Calculated properties

Calculations on the (11-20) surface of RbPb2AsBr2 (P-6m2) (4.3 Å film) with r2SCAN+rVV10 yield an electron affinity (EA) of 2.87 eV.

With PET-OMAD-S (machine-learned potential), we obtain for Hf2ZrTiO8 (P-42m) a maximum phonon frequency at Γ (simulation cell) of 728.1 1/cm.

Calculations on substitutional Sb on the Ge site (Sb_Ge) in Bi2GeO5 (Cmc2_1) (1 in every 4 substituted) with r2SCAN yield a total magnetization of the cell of 1 Bohr magnetons and a maximum atom-resolved spin moment of 0.207 Bohr magnetons.

With MACE-MPA-0 (machine-learned potential), we obtain for the (110) surface of half-Heusler NbRuSb (F-43m) (8.7 Å film) a γ_surf of 1.66 J m-2.

Calculations on substitutional O on the F site (O_F) in alpha-CaF2 (1 in every 16 substituted) with PBE yield a substitution energy E_sub of 4.55 eV.

Calculations on the (0001) surface of β-Si3N4 (P63/m) (7.3 Å film) with LDA (remark: doubtful: it includes the strain energy of another functional's geometry) yield a γ_surf of 3.06 J m-2. In the lab, Si3N4 (phase not stated) shows a mean surface energy of 1.8 J/m² (clean powder).

With PBE+D3(BJ), we obtain for a neutral Cl vacancy (V_Cl) in ScCl3 (R-3) (32-atom supercell at +1.5% (0001) epitaxial strain) a mean radial displacement of the defect's first coordination shell (positive outward) of 0.422 angstrom and a maximum host-atom displacement Δr_max of 0.444 angstrom.

Calculations on an isolated sheet of rhombohedral WS2 (thickness of 3 layers) with LDA (remark: doubtful) yield an ionization potential (IP) of 5.24 eV. In experiments on WS2 (R3m), the ionisation energy is 5.74 eV (film, 1 layer).

With PBE+D3(BJ), we obtain for an isolated sheet of InTe (R3m) (thickness of 2 layers) an ionization potential (IP) of 4.99 eV.

Calculations on the (110) surface of OsCoSb4 (P2/m) (11.3 Å film) with LDA yield a mean density of states in a window of roughly ±0.2 eV centred on EF of 0.553 states/eV per atom.

With PBE, we obtain for the (100) surface of WGeSi (Cmmm) (9.3 Å film) a theoretical bandgap of 0.00 eV.

With PBEsol, we obtain for GaAl2As3 (P3m1) a heat of formation of -0.39 eV/atom.

Calculations on the (11-20) surface of SbBN2 (R3m) (8.6 Å film) with PBE+D3 (remark: doubtful: the cells may differ in a second way, such as a distortion that only some of them made, so their differences needn't come from the stated change) yield a theoretical bandgap of 1.80 eV.

With PBE, we obtain for a neutral Al antisite on the Ga site (Al_Ga) in Sc2AlGaN4 (P4/mmm) (32 atoms/cell) a mean radial displacement of the defect's first coordination shell (positive outward) of -0.059 angstrom and a maximum host-atom displacement Δr_max of 0.067 angstrom.

With HSE06, we obtain for substitutional P on the O site (P_O) (next to 3 Mg and 1 Zn) in ordered Mg0.5Zn0.5O (P3m1) (1 in every 18 substituted) a theoretical largest spacing between adjacent energy levels near the Fermi level of 1.415 eV, a theoretical occupied-unoccupied gap of 0.000 eV, a total magnetization of the cell of 1 Bohr magnetons and a maximum atom-resolved spin moment of 0.331 Bohr magnetons. Experimentally, Mg0.5Zn0.5O (alloy, P63mc) has a band gap of 4.5 eV (film).

With MACE-MPA-0 (machine-learned potential), we obtain for a neutral B vacancy (V_B) in BP (P6_3/mmc) (P-rich environment, 48 atoms per supercell) (remark: doubtful: it includes the strain energy of another functional's geometry) an energy of formation of 2.19 eV.